DFT results

Q: What does HSE give for Fr2NbIBr5 (#107)?
A: The calculated electronic band gap is 1.22 eV.

Task: estimate the HSE result for Ca2N2I (#15).
Answer: calculated electronic band gap 1.03 eV

Q: What does r2SCAN+rVV10 give for Cs2AmS3 (#12)?
A: The calculated electronic band gap is 0.00 eV.

Q: What does r2SCAN+rVV10 give for BaSr2CaSb2O (#107)?
A: The calculated electronic band gap is 1.20 eV.

Task: estimate the HSE result for La2Fe3 (#164).
Answer: calculated electronic band gap 0.00 eV

Task: estimate the r²SCAN result for Zr3Al3N (#227).
Answer: calculated electronic band gap 0.00 eV

Task: estimate the HSE result for Mg6RuO8 (#225).
Answer: calculated electronic band gap 2.03 eV

Q: What does r²SCAN give for CaLaCu2Si2 (#164)?
A: The calculated electronic band gap is 0.00 eV.

Q: What does HSE give for NiTi2O2(PO4)2 (#14)?
A: The calculated electronic band gap is 4.66 eV.

Q: What does HSE give for wilkmanite (Ni3Se4)?
A: The calculated electronic band gap is 0.00 eV.
In the lab, it shows a band gap of 0 eV (metallic, no gap).

Q: What does HSE give for Rb2SrZn3F12 (#166)?
A: The calculated electronic band gap is 0.00 eV.

Q: What does HSE give for PtSO4 (C2/c)?
A: The calculated electronic band gap is 3.66 eV.

Task: estimate the r²SCAN result for Cs3AlTi2O7 (#15).
Answer: calculated electronic band gap 4.98 eV

Q: What does r2SCAN+rVV10 give for Tl5US5 (#12)?
A: The calculated electronic band gap is 1.24 eV.

Q: What does HSE give for Na4RaSb2 (R-3m)?
A: The calculated electronic band gap is 1.27 eV.

Q: What does HSE give for Rb2CeUTe4 (#10)?
A: The calculated electronic band gap is 1.03 eV.